Calculated properties

According to r²SCAN, half-Heusler MnCoSb (space group F-43m, No. 216) (NSP calculation) has a ρ_calc of 8.59 g/cm^3, a cohesive energy (E_coh) of 2.95 eV/atom and a density of states at the Fermi energy of 2.981 per eV per atom.

According to HSE06, Li2CaI4 (space group Cmmm) has a calculated lowest direct bandgap of 4.83 eV.

According to r²SCAN, the Li-Cu-Al compound Li2CuAl (space group F-43m, No. 216) has an atomic volume of 13.6 A^3/atom.

According to diffusion Monte Carlo on cohesion (with LDA's fixed nodes), KNa2YBr6 (potassium sodium yttrium bromide) (space group R3, No. 146) has a DMC cohesive energy of 3.62 eV/atom.

At the r²SCAN+rVV10 level, ZnCr2F12 (zinc chromium fluoride) (space group P-1, No. 2) (remark: the magnetic order is undecided) shows a magnetization M of 0.13 μB/atom.

According to r²SCAN, Ga3SiCN3 (space group P3m1, No. 156) has an atomic volume of 11.1 A^3/atom.

At the r²SCAN level, the (211) facet of HfCu4Si2 (hafnium copper silicide) (space group P42/mnm, No. 136) shows an E_vac − EF of 4.57 eV.

Experiment gives TaSi2 (P6422) a shear modulus of 151 GPa (295 K, resonant ultrasound spectroscopy) and a Young's modulus of 337 GPa (293 K). At the r²SCAN level, C40 TaSi2 shows a rigidity modulus of 156 GPa and a Young's modulus (Y) of 371 GPa.

At the r²SCAN level, the (001) facet of Hf-Mn-Ga compound HfMn2Ga5 (space group I4/mmm, No. 139) shows a specific surface energy of 1.42 J/m².

Experimentally, InGaO3 (β-Ga2O3 type, C2/m) has a band gap of 3.3 eV (approximate). At the HSE06 level, InGaO3 II shows a calculated energy band gap of 3.31 eV.

At the r²SCAN level, the (10-14) surface of calcite-type InBO3 (space group R-3c) shows an ionization potential of 7.12 eV.

At the r²SCAN level, BaMgH4 (barium magnesium hydride) (space group Cmcm, No. 63) shows an average H2 desorption energy for complete release of 1.45 eV per molecule and a theoretical gravimetric H2 release capacity of 2.43 %.

According to G0W0 with spin-orbit coupling, ordered Mg0.5Cd0.5Te0.25Se0.75 (space group C2, No. 5) has a calculated energy band gap of 2.79 eV.

According to HSE06, Mg4VO5 (magnesium vanadium oxide) (space group C2/m, No. 12) has a ΔHf of -2.73 eV/atom.

At the r²SCAN level, ilmenite-type MgGeO3(10-17) shows a specific surface energy of 1.31 J/m².

According to r²SCAN, infinite-layer SrFeO2 has a ρ_calc of 5.30 g/cm^3, an energy above the lowest-energy combination of other phases of 69 meV/atom and a cohesive energy (E_coh) of 5.27 eV/atom.

At the r²SCAN level, the (101) surface of Ca2IrIn8 (space group P4/mmm) shows an E_vac − EF of 3.63 eV.

According to HSE06, YInSe3 (yttrium indium selenide) (space group R3m, No. 160) has a calculated energy band gap of 1.49 eV.

According to PBEsol+DMFT at 600 K, paramagnetic, IrVO5 (space group C2/c) has a DMFT mass renormalization of 1.00, a DMFT electronic specific heat coefficient per formula unit of 2.7 mJ/(mol K²), a largest equal-time local moment along one axis in DMFT of 1.48 μB, a largest PM-state long-lived site magnetic moment along one axis calculated with DMFT of 0.03 μB and an Eg (DMFT, paramagnetic) of 0.0 eV.

At the the RPA on formation and cohesion (on r²SCAN's orbitals) level, the Cu-Ga-Sn compound Cu4GaSn (space group P-6m2, No. 187) shows an atomisation energy per atom within the random phase approximation (RPA) of 3.16 eV/atom.

According to r²SCAN, ordered Hg0.4Cd0.6Se0.2S0.8 (space group Imm2, No. 44) has a magnetization M of 0.00 μB/atom.

According to r²SCAN, Ca2NiIrO6 (calcium nickel iridium oxide) (space group P21/c, No. 14) has a rigidity modulus of 70 GPa and a Young's modulus (Y) of 182 GPa.

According to r²SCAN+rVV10, Rb2TeS4 (space group C2/m, No. 12) has a ΔHf of -0.76 eV/atom.

According to r²SCAN, the (11-20) surface of MgZnO2 (space group P3m1) has a specific surface energy of 1.35 J/m².